compound & space group & system & theory & volume per atom [Å³/atom] & measured \\
\hline
rock-salt germanium selenide & Fm$\bar{3}$m & at 1 GPa & r2SCAN+rVV10 & 21.6 & GeSe (Pnma) at ambient pressure: volume = 22.91 Å³/atom (diffraction) \\
HfSiCSn & Cm & at 0.5 GPa & PET-OMAD-S (machine-learned potential) & 17.6 & - \\